First-principles data

CaPt2Ga2(100) surface [P4/nmm], film 8.2 angstroms in thickness by HISS+SOC -> density of states within about 0.2 eV of the Fermi level 0.363 states/eV per atom
ScHfTe4 [P2/m], sheet, 1-layer-thick film by r²SCAN+D3(BJ) -> work function 5.8 eV
K2Na2Zn3CdBi2Sb2 [Cm] by PET-OMat-S (machine-learned potential) -> shear modulus (Hill average) 13.65 GPa, Young's modulus (Hill average) 34.00 GPa, highest zone-centre vibration of the computed cell 183.6 cm⁻¹, energy of mixing from KNaCd2BiSb and KNaZn2BiSb in the P3m1 structure 6.628 meV/atom, Poisson's ratio (Hill average) 0.245, longitudinal speed of sound in a polycrystal 2.870 km/s
TiHf2NbO8 [P1] by PBEsol -> density of states within about 0.4 eV of the Fermi level 0.455 states/eV per atom, spin polarisation near the Fermi level 41.28 %, largest spin moment on one atom 0.352 μB
CoPt3Ni3 [Imm2], (010) surface, 9.0 Å film by r2SCAN -> density of states within about 0.2 eV of the Fermi level 0.960 states/eV per atom, spin polarisation near the Fermi level -62.01 %, largest spin moment on one atom 2.217 μB
Mg5Pt6In [Immm] by r2SCAN -> lattice constant a 4.208 Å, lattice constant b 7.130 Å, lattice constant c 12.63 Å, density 12.33 g/cm³, mean distance to the nearest neighbour 2.730 Å, shortest distance between two atoms 2.719 Å
Mo2S3Te [C2/m], sheet, 1-layer-thick film by rVV10 -> cleavage energy 0.4 J/m2
KIrS2 [R3m], Se substituting for S (site 1 of 2), 1 in 14 by DD-RSH-CAM -> calculated widest gap near the Fermi level 2.654 eV, calculated gap between filled and empty levels 2.654 eV
Ag2InGaTe4(100) surface [I-42m], film 9.4 angstroms in thickness by PBEsol -> calculated band gap 0.6 eV; vs measured: AgGa0.5In0.5Te2 (alloy, I-42d): band gap 1.16 eV (film, 295 K, optical absorption edge)
Cr2Pd2C, (10-11) film, about 7 Å thick (on the ordered crystal's own axes), with Fe for the outermost Cr by PBEsol -> net moment 0.4 μB/atom
Pd8AuIn2 [Immm], (001) surface, 6.0 Å film by PBEsol -> density of states within about 0.2 eV of the Fermi level 0.976 states/eV per atom
Pt5AlSn [P4/mmm], neutral Al_Sn center, 28-atom host supercell, chemical potentials taken from the elemental phases by LDA (remark: doubtful: it includes the strain energy of another functional's geometry) -> defect formation energy -0.9 eV
YRh4NiGa2 [P4/mmm], neutral V_Rh center, periodic cell with 32 atoms by r²SCAN+rVV10 -> density of states within about 0.4 eV of the Fermi level 0.442 states/eV per atom, spin polarisation near the Fermi level -31.62 %, net spin moment of the cell 5.683 μB, largest spin moment on one atom 0.983 μB
Mg3Rh2NiIn3(10-10) surface [P-62m], film 19.6 angstroms in thickness by GAM (remark: doubtful: it includes the strain energy of another functional's geometry) -> surface energy 1.3 J/m2
InAuZrTe3 [P21/m], (010) surface, 8.1 Å film by HISS -> electron affinity 4.3 eV
V3N2(0001) surface [R-3c], film 7.1 angstroms in thickness by r2SCAN -> mean distance to the nearest neighbour 1.897 Å, distance between the film's outermost nuclei 6.448 Å, shortest distance between two atoms 1.846 Å
RuPtAl2 [P4/mmm], neutral Al_Ru center, 32-atom host supercell, chemical potentials taken from the elemental phases by MS-B86bl (remark: doubtful: it includes the strain energy of another functional's geometry) -> defect formation energy 2.4 eV
Nb4C2SiSn [P-6m2], neutral Si_Sn center, periodic cell with 32 atoms by LDA -> density of states within about 0.4 eV of the Fermi level 0.480 states/eV per atom
Pb2SeTe [I4_1/amd] by r2SCAN -> volume 32 Å³/atom
Mg2SiO4 [P-3m1], Cu_Mg center (site 2 of 2), 1 out of 12 by r²SCAN+rVV10 -> substitution energy 5.1 eV
In4GeS3(100) surface [I4/mmm], film 11.2 angstroms in thickness by BEEF-vdW -> density of states within about 0.2 eV of the Fermi level 0.237 states/eV per atom
Y2C [Fd-3m] by r²SCAN+SOC -> volume 23 Å³/atom; vs measured: Y2C (R-3m): volume 22.71 Å³/atom (diffraction)
YHSe2 [P2_1/m] by vdW-DF2 -> hole mass (harmonic mean over directions) 0.715 m_e
MgIrZn2 [I4/mmm], (100) surface, 3.8 Å film by HISS+SOC (remark: doubtful) -> work function 3.1 eV
phi-AgIn2 [I4/mcm], Al_In center, x_Al = 25% by PBEsol -> density of states within about 0.4 eV of the Fermi level 0.374 states/eV per atom
full-Heusler ZrNi2Ga(110) surface, film 8.5 angstroms in thickness by rev-vdW-DF2 (remark: doubtful: it includes the strain energy of another functional's geometry) -> surface energy 1.8 J/m2
La7Bi2SbN2 [I4/mmm] by HSE06 -> density of states within about 0.4 eV of the Fermi level 0.593 states/eV per atom
Hf4S [P2/c] by r2SCAN -> lattice constant a 5.518 Å, lattice constant b 6.613 Å, lattice constant c 5.761 Å, density 11.79 g/cm³, mean distance to the nearest neighbour 2.500 Å, β of the conventional cell 90.22 °
Zr2TaFe(110) surface [P4mm], film 4.4 angstroms in thickness by r2SCAN -> mean distance to the nearest neighbour 2.569 Å, distance between the film's outermost nuclei 2.214 Å, shortest distance between two atoms 2.374 Å
HfZrAg [P4/nmm], Au_Ag center, 1 out of 8 by HSE06 (remark: doubtful: it includes the strain energy of another functional's geometry) -> substitution energy -0.7 eV
kesterite-type Cu2ZnSnS4, O_S center, 1 out of 16 by r2SCAN -> calculated widest gap near the Fermi level 0.409 eV, calculated gap between filled and empty levels 0.409 eV
delafossite LaCuO2 [R-3m], vanadium dopant on a Cu site, 1 out of 8 by mBEEF (remark: doubtful: it includes the strain energy of another functional's geometry) -> substitution energy 0.2 eV